First-principles data

| Crystal | Space group | System | Functional | Calculated band gap [eV] | experimental value |
|---|---|---|---|---|---|
| half-Heusler LuNiSb | F-43m, #216 | - | WC | 0.21 | - |
| Br4I2K2Te | C2/m, #12 | -3% (010) biaxial strain | vdW-DF-cx | 1.80 | - |
| Hf2Se6Sn | C2/m, #12 | shear strain of +1.8% between the [010] and [100] directions | HSE06 | 0.96 | - |
| PbSb2O6 | P-31m | +1.5% uniaxial strain along [1-100] | HSE06@PBE | 2.99 | PbSb2O6 (P-31m): optical gap = 3.54 eV (taking the edge as indirect, at an unstated temperature, by diffuse reflectance, on a powder) |
| Heusler-type Mn3Si | - | uniaxial strain ∥ [111]: -1% | PBEsol+DMFT | 0.00 | unstrained Mn3Si (Fm-3m): band gap = 0 eV (metallic, no gap) |
| W6Si3C2N | P2 | - | HSE06 | 0.00 | - |
| GaInO3 | P2/m, #10 | - | DD-RSH-CAM | 3.79 | GaInO3 (β-Ga2O3 type, C2/m): band gap = 3.3 eV (approximate) |
| CsRbIn2Br4 | C2 | C2 order with 100% unlike pairs | PBEsol | 2.07 | - |
| CdHgMg2Te4 | P3m1, #156 | in the Mg2HgZnTe4 lattice | HSE06 | 1.54 | - |
| ordered In0.5Al0.5S | Ima2, #46 | - | rev-vdW-DF2 | 1.22 | - |
| NO2 | P-1 | at 4.5 GPa | DD-r2SCANH | 5.95 | - |
| C31H16Br2N9 | P-1, #2 | at p = 3 GPa | B1WC | 0.47 | - |
| Se2SnZn | P3m1, #156 | at p = 4 GPa | HSE06+D3(BJ) | 0.44 | - |
| PdTeSe | Pmn21 | - | PBEsol+DMFT | 0.00 | - |
| B2 RuGa | Pm-3m | +1.5% biaxial strain in the (001) plane | GW (G₀W₀@PBEsol) | 0.00 | - |
| As2Ga3InN2 | R3m, #160 | at p = 4 GPa | WC | 0.00 | - |
| CoFeTiV | F-43m, #216 | -1.6% (001) biaxial strain | PBEsol | 0.00 | - |
| Ge4InNi3Y2 | P-4m2, #115 | - | r²SCAN | 0.00 | - |
| fergusonite LuNbO4 | C2/c | - | r²SCAN | 4.09 | - |
| As2CoRh | Pmc21, #26 | - | PBEsol | 0.00 | - |
| La3LuO | Pm-3m, #221 | - | HSE06 | 0.00 | - |
| ordered SnS0.25Se0.75 | C2/m, #12 | uniaxial strain ∥ [001]: -0.8% | LDA | 0.00 | unstrained SnS0.25Se0.75 (alloy, Pnma): band gap = 0.94 eV (300 K) |
| O2W | I41/a, #88 | - | r²SCAN | 0.00 | - |
| Ba7Cd2Li2O40P12 | P-1, #2 | - | r²SCAN | 4.66 | - |